[r2SCAN] Pb2BiTaO6 in Amm2: calculated band gap = 1.74 eV
[r2SCAN] La3AgGeS7 in P63: hole mass (harmonic mean over directions) = 1.103 m_e
[rigid-ion Morse (force field)] ZrTi3O8 in Cmmm, +4.5% shear deformation between [100] and [010]: energy relative to the unstrained cell = 5.556 meV/atom, shear stress = 3.581 GPa
[LDA] GeC in R-3m: lattice constant a = 3.195 Å, lattice constant c = 16.24 Å, density = 5.876 g/cm³, mean distance to the nearest neighbour = 1.764 Å, shortest distance from Ge to another atom = 1.979 Å
[LDA] Ga2B2N3P in Pmm2: density of states within about 0.2 eV of the Fermi level = 0.184 states/eV per atom
[HSE06@PBE] MgSiO3 in R32, uniaxially strained by -2.4% along [1-100]: calculated smallest direct gap = 7.012 eV [lab value: unstrained MgSiO3 (enstatite, Pbca): band gap = 8.8 eV (300 K, normal-incidence specular reflectance)]
[PBEsol] VMoC2 in P4/mmm, at the lattice parameters of VNbC2: elastic Debye temperature = 771.7 K
[r2SCAN] Gd2O3 in P-4m2: elastic constant C44 = 27.75 GPa, largest spin moment on one atom = 6.836 μB, Poisson's ratio (Hill average) = 0.319, longitudinal speed of sound in a polycrystal = 4.860 km/s, transverse speed of sound in a polycrystal = 2.507 km/s, elastic Debye temperature = 329.5 K [lab value: Gd2O3 (C2/m): Debye temperature = 362 K (polycrystal, from elastic constants, sonic resonance); Gd2O3 (cubic, Ia-3): Poisson's ratio = 0.276 (293 K)]